Simulation summary

[HSE06] Ga2Al9InP6Sb6 (Pm), far pair: closest separation of the In atom pair = 5.827 Å
[Stillinger-Weber (force field)] CdHg4Se3S2 (P1): bulk modulus = 58 GPa
[SevenNet-0 (machine-learned potential)] Rh2Co3 (R-3m), (10-11) surface, 8.9 Å film: surface energy γ = 2.03 J m-2
[PBEsol] Hf-Ru-Ni compound Hf3Ru2Ni (P4/mmm, #123): lowest optical phonon frequency at Γ (imaginary shown as negative) = 72.65 cm-1
[WC] molybdenum(IV) oxide, (111) film, thickness ≈ 8 Å, S substituted for the outermost O: N(E) within ~0.2 eV of E_F = 0.661 states/eV per atom, spin polarisation of the electronic states near the Fermi level = 1.65 %, largest local magnetic moment (spin contribution) = 1.231 Bohr magnetons
[B3PW91] Si15Cl (R-3m), close pair: theoretical max. energy gap near E_F = 0.569 eV, theoretical E_LUMO − E_HOMO = 0.569 eV
[PBEsol] ScMn2Al5 (I4/mmm): volume = 14.8 A^3/atom
[HSE12] Fe-Co-Pt-Ni compound Fe3Co2Pt3Ni4 (Pm, #6): N(E) within ~0.4 eV of E_F = 0.224 states/eV per atom, spin polarisation of the electronic states near the Fermi level = -24.20 %, largest local magnetic moment (spin contribution) = 3.593 Bohr magnetons
[HSEsol] AgAl (P21/m): theoretical bandgap = 0.00 eV
[rev-vdW-DF2] InSSe2Y (Cm, #8): volume = 27.6 A^3/atom
[r2SCAN+SOC] Rh-In compound Rh2In3 (P-3m1, #164), (0001) face, thickness t = 21.9 Å: surface energy γ = 1.01 J m-2
[PBEsol] Hf-Pd-Bi compound HfPd9Bi2 (P4/mmm, #123), neutral Bi on the Pd site (Bi_{Pd}) (site 1 of 4), 24 atoms per supercell, pure elements as reference: E_form = 3.23 eV
[PET-OMat-S (machine-learned potential)] zirconium ruthenium aluminum carbide (Zr4RuAlC2) (P-6m2, #187): volume = 16.6 A^3/atom
[AK13] IrO8S2 (C2/m, #12): largest local magnetic moment (spin contribution) = 0.642 Bohr magnetons
[HISS] orthorhombic lanthanum gallium oxide (Pnma, #62): theoretical bandgap = 6.64 eV; vs observed: band gap = 4.4 eV
[r2SCAN+SOC] V2MoMn (Fm-3m), Ti substituting for V, 12.5% Ti: N(E) within ~0.4 eV of E_F = 0.726 states/eV per atom